DFT results

DFT-PBEsol run on PdPt₃ in No. 123 finished: volume = 14.8 Å³/atom
GFN1-xTB (tight binding) run on Ga₃AlP₂As₂ in No. 6, +0.8% biaxial strain parallel to (001) finished: volume = 22.9 Å³/atom
DFT-PBE run on tin monocarbide in No. 186 finished: volume = 16.4 Å³/atom
PET-OMat-S (machine-learned potential) run on CrMnB₄ in No. 47 (remark: not the ground state) finished: volume = 7.6 Å³/atom
EAM (force field) run on PtNiCu2 in C2/m, at 1.5 GPa finished: volume = 11.6 Å³/atom
DFT (LDA) run on Ga2PN in P-4m2, P222 order finished: volume = 15.2 Å³/atom
DFT (LDA) run on WTe₃O₁₂ in No. 25 finished: volume = 11.2 Å³/atom
PET-OMat-S (machine-learned potential) run on V₆SnSb in No. 200 finished: volume = 15.2 Å³/atom
MACE-MPA-0 (machine-learned potential) run on Ir₃Ag₃Sb₂ in No. 99 finished: volume = 17.7 Å³/atom
DFT-PBEsol run on InGaO3 in R32 finished: volume = 11.2 Å³/atom; vs lab value: InGaO3 (P63/mmc): volume 11.42 Å³/atom (diffraction)
DFT-PBE run on L12 ScIn₃ finished: volume = 23.1 Å³/atom; vs lab value: volume 22.18 Å³/atom (diffraction)
PET-MAD-S 1.6 (machine-learned potential) run on Si₆Ge₃CSn₂ in No. 8, -2.25% biaxial strain parallel to (001) finished: volume = 20.4 Å³/atom
rigid-ion Morse (force field) run on GeSi2O6 in C2, +3.6% biaxial strain in the (010) plane finished: volume = 14.8 Å³/atom
DFT-PBE run on Sc₃Ru₂ in No. 176 finished: volume = 19.9 Å³/atom
EAM (force field) run on Mg₂Ni in No. 225 finished: volume = 22.2 Å³/atom; vs lab value: Mg2Ni (P6222): volume 17.25 Å³/atom (diffraction)
MACE-MPA-0 (machine-learned potential) run on MgTi₄O₈ in No. 166, +0.5% biaxial strain parallel to (0001) finished: volume = 11.7 Å³/atom
PET-OMat-S (machine-learned potential) run on Cu3PS3 in R3c finished: volume = 17.7 Å³/atom
rev-vdW-DF2 run on Cs₂Ca₂Cl₅Br in No. 65 finished: volume = 32.4 Å³/atom
DFT (LDA) run on nickel in No. 139 finished: volume = 10.1 Å³/atom; vs lab value: Ni (Fm-3m): volume 10.94 Å³/atom (diffraction)
DFT-PBE run on TiTa₂Nb₂N₅ in No. 12 finished: volume = 10.6 Å³/atom
PET-OMat-S (machine-learned potential) run on TiRuNiAl in P4mm finished: volume = 13.6 Å³/atom
PET-OMAD-S (machine-learned potential) run on Hf₂ZrTi₂N₅ in No. 44, +3% biaxial strain parallel to (001) finished: volume = 11.1 Å³/atom
AM05 run on Cu₂GaInO₄ in No. 164 finished: volume = 12.5 Å³/atom
DFT-PBE run on Pr₅Co₂In₄ in No. 55 finished: volume = 26.0 Å³/atom